Simulation summary

compound & symmetry & case & measured & theory & average volume per atom [Å^3/atom] \\
\hline
Rh2ZnAl & Fm-3m, No. 225 & under uniaxial strain of +2% in the [001] direction & - & r2SCAN meta-GGA & 13.3 \\
wurtzite MgTe & - & (0001) in-plane biaxial strain of +1.5% & unstrained MgTe (P63mc): volume 33.00 Å³/atom (diffraction) & r2SCAN meta-GGA & 34.3 \\